First-principles data

cubic Hf3N4 (I-43d, No. 220) by HSEsol => mean atomic volume 10.5 Å3/atom; vs experiment: volume 10.75 Å³/atom (diffraction)